Computed values

(101) tetragonal MnFe2F8 surface (I-42m, No. 121), 8.7 Å film / HSE06 (remark: not the ground state) / calculated bandgap energy: 2.70 eV
Ta3Al2C (P4132), S substituting for C, 1 in 4 / HSE06 / calculated E_LUMO − E_HOMO: 0.000 eV
(11-20) hexagonal KVSe2 surface (P63/mmc, No. 194), 8.7 Å film / PBEsol (remark: doubtful: the cells may differ in a second way, such as a distortion that only some of them made, so their differences needn't come from the stated change) / calculated bandgap energy: 0.00 eV
monoclinic YClBr2 (C2/m, No. 12), two-dimensional (2D) nanosheet, 1 layer / HISS / calculated bandgap energy: 6.02 eV
(11-20) rhombohedral MgHg3Te4 surface (R3m, No. 160), 11.5 Å film / HSEsol / calculated bandgap energy: 1.30 eV
GaAl5As6 (P-4m2) / mBJ / energy at which optical absorption first reaches 10 per micrometre: 3.223 eV / reflectance at 589 nm: 26.73 % / refractive index at a wavelength of 589 nm: 3.141 / extinction coefficient at 589 nm: 0.000 / refractive index at a wavelength of 193 nm: 1.362 / extinction coefficient at 193 nm: 2.749
monoclinic Cs2Tl3Br5 (C2/m, No. 12), Zn_Tl defect (6-fold site), 1 in 9 / PET-OMat-S (machine-learned potential) / substitution energy E_sub: 1.21 eV
rhombohedral In2Al5P5As2 (R3m, No. 160), V_Al (q = 0) defect (site 5 of 5), 42-atom cell, from the pure elements / PET-OMat-S (machine-learned potential) / E_f: 4.78 eV
(111) L12 Pu3Ga surface, 7.7 Å film / LDA (remark: not the ground state) / surface formation energy: 1.43 J/m2
LaYSeS (R3m), neutral S vacancy, 28-atom cell, from the pure elements / r2SCAN / E_f: 5.14 eV
(001) cubic RhSbS surface (P213, No. 198), 12.0 Å film / LDA / IP: 5.09 eV
hexagonal HfSi2 (P6222, No. 180) / PBEsol / average DOS within approximately ±0.2 eV of the Fermi level: 0.353 states/eV per atom
rhombohedral KNa2SbCl6 (R3, No. 146) / HISS / calculated widest gap in the density of states around E_F: 4.963 eV / calculated E_LUMO − E_HOMO: 4.963 eV
orthorhombic Sr4IrRuO8 (Cmmm, No. 65) / MS-B86bl / magnetization M: 0.21 Bohr magnetons per atom
orthorhombic Sc5Ga2Te (Fmmm, No. 69), Si_Ga defect, 1 in 8 / r2SCAN / substitution energy E_sub: -0.43 eV
tetragonal Pd4Ag3Te (I4/mmm, No. 139), V_Te (q = 0) defect, 32-atom cell, from the pure elements / r2SCAN / E_f: 1.85 eV
(11-20) rhombohedral CaCu2Al surface (R-3m, No. 166), 12.6 Å film / r2SCAN / work function Φ: 4.05 eV
(110) tetragonal AgZn2Ga surface (P4/mmm, No. 123), 9.6 Å film / r2SCAN+D4+SOC (remark: doubtful) / average DOS within approximately ±0.2 eV of the Fermi level: 0.206 states/eV per atom
orthorhombic Ga7BAs4Sb4 (Amm2, No. 38), Ge_As defect (site 1 of 3), 25% Ge / LDA / calculated E_LUMO − E_HOMO: 0.000 eV
rhombohedral CrCl3 (R-3) / LDA / largest single-site spin moment (m_max): 2.694 μ_B [experimental value: ordered moment = 2.86 μB (for Cr, at 5.5 K, by neutron diffraction, on a single crystal)]
monoclinic Cd2Zn4S2Te3Se (C2, No. 5) / LDA / average DOS within approximately ±0.4 eV of the Fermi level: 0.041 states/eV per atom
Ti2Nb (I4/mmm), (001) surface, 8.7 Å film / HISS / average DOS within approximately ±0.2 eV of the Fermi level: 0.941 states/eV per atom
(101) tetragonal V8Ru surface (I4/mmm, No. 139), 5.6 Å film / r2SCAN / average DOS within approximately ±0.2 eV of the Fermi level: 1.315 states/eV per atom
tetragonal Ag7Al (P4/mmm, No. 123), Ni_Al defect, 1 in 4 / r2SCAN / average DOS within approximately ±0.4 eV of the Fermi level: 0.336 states/eV per atom